Computed values

Er2OS2 (Pnma); r2SCAN; volume per atom 18.8 Å³/atom
Tl2Sc6Sb3Te6 (P-31m); PBEsol; volume per atom 29.1 Å³/atom
Al7Ga3Co2Zr2(0 0 1) surface (Pmm2), slab: large; r2SCAN; meta-GGA (r2SCAN) adsorption energy for *H -0.61 eV; meta-GGA (r2SCAN) adsorption energy for *N -1.28 eV; r2SCAN adsorption energy of H relative to that of N 0.67 eV
Ba3As2Se6 (R3c); r2SCAN+rVV10; bulk modulus B 30 GPa
Zr3Ni2Zn (Fd-3m); r2SCAN; volume per atom 16.8 Å³/atom
ScMg2Ni (P4mm); r2SCAN; volumetric mass density 3.35 g/cc; E_hull (compound itself excluded from the hull) 34 meV per atom; cohesive energy 3.23 eV atom⁻¹; N(E_F) 0.55 per eV per atom
Y12Hf15N28 (R-3m); r2SCAN; formation energy -1.95 eV atom⁻¹
Al2C3N6 (R-3c); the study of doping limits (r2SCAN, against HSE06's band edges); n-type doping limit below the CBM 0.47 eV; lowest Fermi level attainable by p-type doping, referenced to the VBM 1.03 eV
CuYTe2 (P3m1); DD-RSH-CAM with spin-orbit coupling; computed band-gap energy 0.96 eV; vs lab value: CuYTe2 (low-temperature trigonal, P-3m1): band gap = 0.6 eV (ceramic)
SmEr3S6 (P21/m), (30-1) surface; r2SCAN; surface energy γ 0.63 J/m^2
WO3 (tungsten trioxide) (P-421m); r2SCAN; net spin moment 0.00 μB per atom
In4AsP3 (Pmn21), (100) surface; r2SCAN+rVV10; surface energy γ 0.73 J/m^2
inverse spinel copper ferrite (Imma), face: (0 0 1); r2SCAN; OER overpotential 0.83 V; ΔG(OH* → O*) 1.31 eV; Gibbs free energy of OH adsorption 0.97 eV
LiTiP2O7 (lithium titanium pyrophosphate) (P21); r2SCAN+U; formation energy -2.75 eV atom⁻¹
LaNiC2 (Amm2), (211) surface, no spin; r2SCAN; surface energy γ 1.44 J/m^2
PtNiW (C2/c); r2SCAN; lowest intraband plasma frequency over all polarization directions 2.56 eV; highest Drude plasma frequency along any direction 5.71 eV; plasma frequency along the a axis 5.18 eV; plasma frequency along the b axis 2.56 eV; unscreened plasma frequency along c 4.88 eV; rms electron velocity at the Fermi level 4.08 10⁵ m/s
Ga4SeS3 (P63/mmc); r2SCAN+rVV10; net spin moment 0.00 μB per atom
α-germanium nitride; r2SCAN+rVV10; formation energy -0.23 eV atom⁻¹; vs lab value: Ge3N4 (phase not stated): formation enthalpy = -61.9 kJ/mol (298 K)
KCu3Ni3GaP8O28 (P1); r2SCAN+U; volume per atom 11.0 Å³/atom
TaSc2N2 (P4/nmm); r2SCAN; volume per atom 13.1 Å³/atom
vysotskite (palladium sulfide) (P42/m); HSE06; volume per atom 17.2 Å³/atom; vs lab value: volume = 17.07 Å³/atom (diffraction)
NiCoWTaB2 (Pmn21); r2SCAN; bulk modulus B 322 GPa
Hf2Al (P63/mmc); r2SCAN; bulk modulus B 118 GPa
Be2Zr2Cl(0001) surface (P63/mmc); r2SCAN; electron work function 3.53 eV
Ca3SbN (Cmcm); r2SCAN; volumetric mass density 3.57 g/cc; E_hull (compound itself excluded from the hull) 260 meV per atom; cohesive energy 3.76 eV atom⁻¹; N(E_F) 0.36 per eV per atom
ZrNiSn (zirconium nickel tin) (Pnma), (2 0 1) slab; r2SCAN (remark: perhaps lowered by a distortion); surface energy γ 1.58 J/m^2
Tm3AlO6 (Cmc21); r2SCAN; volumetric mass density 8.46 g/cc; E_hull (compound itself excluded from the hull) 24 meV per atom
Al3Ni5Mn4(01-13) surface (P3m1); r2SCAN; surface energy γ 1.94 J/m^2
Lu3AsS3 (Pm-3m); HSE06; computed band-gap energy 0.89 eV
SrMgBeN2 (P-1); HSE06; computed smallest direct band-gap energy E_g,dir 2.93 eV; computed E_g (with SOC) 2.78 eV; volumetric mass density 3.78 g/cc; E_hull (compound itself excluded from the hull) 109 meV per atom
Hg3Ni (P-3m1); r2SCAN; bulk modulus B 59 GPa
Al2Te3O9 (P63/m); r2SCAN; net spin moment 0.00 μB per atom